* Li2TeI6 in R-3: rVV10 V/N 35 Å³/atom
* ordered ZnS0.8Te0.2 in I-4: SevenNet-l3i5 (machine-learned potential) V/N 22 Å³/atom
* SiGeO4 in P1, at 4 GPa: DFT (PBEsol) V/N 12 Å³/atom
* Mg2TiGeO6 in R3: DFT (r2SCAN) V/N 10 Å³/atom
* AlTlSb2 in I-42d: DFT (PBEsol) V/N 33 Å³/atom
* Sn3S4Se2 in Cm: PET-OMAD-S+D3(BJ) (machine-learned potential) V/N 22 Å³/atom
* CdLa3O in Pm-3m, uniaxial strain ∥ [110]: +2%: hybrid DFT (HSE06) V/N 27 Å³/atom
* 9R-ZnS in R3m: SG4 V/N 19 Å³/atom; vs observed: ZnS (8-layer polytype, P63mc): volume 19.71 Å³/atom (diffraction)